According to HSE, a thin (110)-oriented layer of W2IrRh (approximately 8 Å thick, with Co on the outermost Rh sites) (remark: doubtful) has a WF of 4.62 eV.
According to HSE, Sc3Co2Al4 (P-6) has a density of states within about 0.4 eV of the Fermi energy of 0.323 states/eV per atom, a spin polarisation in the vicinity of the Fermi level of -8.52 % and a largest local magnetic moment (spin contribution) of 1.244 μ_B.
At the LDA+U level, cubic Ba2CrNbO6 (Fm-3m, #225) (remark: not the ground state) shows a largest local magnetic moment (spin contribution) of 2.820 μ_B.
At the LAK level, a Si_{As} center in hexagonal Ti4N2AsSb (P-6m2, #187) (substitution level 1/4) shows a density of states within about 0.4 eV of the Fermi energy of 0.518 states/eV per atom.
At the r²SCAN level, a sheet of ZrTi2SnSe8 (C2/m) (1 layer) (remark: doubtful: it includes the strain energy of another functional's geometry) shows a formation enthalpy of -1.08 eV atom⁻¹.
At the HSE level, the tetragonal Mn2Ga5(100) surface (P4/mbm, #127) (4.3 Å thick layer) (remark: doubtful) shows a WF of 4.15 eV.
According to r2SCAN+SOC, the (010) surface of ZrTi2Nb6 (C2/m) (9.2 Å film) has a WF of 4.40 eV.
At the SCAN+rVV10 level, orthorhombic NaLiO2 (Cmmm, #65) (remark: doubtful: it includes the strain energy of another functional's geometry) shows a LiO–NaO mixing energy (P42/mnm endmembers as reference) of 19.94 meV atom⁻¹.
At the TM level, tetragonal VGeO4 (I4_1md, #109) shows a magnetic moment of 0.17 μB/atom.
According to r²SCAN, Pt substituting for Si in Ti5Si3 (P63/mcm) (1 in 12) has an a-axis length of 7.462 Å, a unit-cell parameter c of 5.130 Å, an avg. dopant–NN distance (11 neighbors) of 2.731 Å and a relative change in volume per atom of 0.753 %.
At the HSE level, Cu4MnTe3Se (Cm) shows a magnetic moment of 0.38 μB/atom.
According to WC, Pt substituting for Ag in Ag2CO3 (P21/m) (1 in 12) has a total spin moment m_s of the cell of 0.992 μ_B and a largest local magnetic moment (spin contribution) of 0.301 μ_B.
According to PBEsol+D3, monoclinic Lu2Si2O7 (P2_1/c, #14) has a calculated band gap E_g of 4.77 eV. In the lab, Lu2Si2O7 (C2/m) shows an optical gap of 7.15 eV (10 K, exciton peak in synchrotron VUV luminescence excitation).
According to GGA-PBEsol, triclinic ZrTiMoO6 (P1, #1) has an a-axis length of 3.222 Å, a lattice parameter b of 4.000 Å, a unit-cell parameter c of 7.734 Å, a ρ of 5.837 g/cm³, a mean NN distance of 2.001 Å and an average distance between Ti and its 7 nearest neighbours of 2.075 Å.
According to rVV10, monoclinic Ta2Mo3S10 (Cm, #8) has a volume of 19.0 Å3/atom.
According to r²SCAN, β1-K2UF6 has a calculated widest gap in the density of states around E_F of 3.451 eV and a calculated energy separation between the highest filled and lowest empty states of 0.783 eV.
According to HSE, monoclinic In5Al3P3As5 (Pm, #6) has a calculated widest gap in the density of states around E_F of 1.534 eV and a calculated energy separation between the highest filled and lowest empty states of 1.534 eV.
At the r²SCAN level, Ti4GaN2 (Cmcm) shows a density of states within about 0.4 eV of the Fermi energy of 0.446 states/eV per atom.
At the r2SCAN+D3(BJ)-ATM level, hexagonal BaGaAl (P-6m2, #187) shows a formation enthalpy of -0.43 eV atom⁻¹.
According to TM, a neutral Va_{Pd} center (site 5 of 5) in tetragonal YTi3Pd12 (P4/mmm, #123) (32-atom simulation cell) has a density of states within about 0.4 eV of the Fermi energy of 0.276 states/eV per atom.
At the r²SCAN level, ZrTiPt2Si2 (Pmc21) shows a volume of 15.6 Å3/atom.
According to HSE, tetragonal CrPt5 (P4/mmm, #123) has a density of states within about 0.2 eV of the Fermi energy of 0.670 states/eV per atom, a spin polarisation in the vicinity of the Fermi level of 48.21 % and a largest local magnetic moment (spin contribution) of 3.100 μ_B.
At the GAM level, a Bi_{In} center (site 2 of 2) in InSb-IV (Cmcm, #63) (substitution level 1/12) shows a density of states within about 0.4 eV of the Fermi energy of 0.391 states/eV per atom.
According to PBE0-1/3, a neutral K vacancy (site 2 of 2) in K2NaInBr4 (P2/m) (32-atom cell) has a total spin moment m_s of the cell of 1 μ_B and a largest local magnetic moment (spin contribution) of 0.102 μ_B.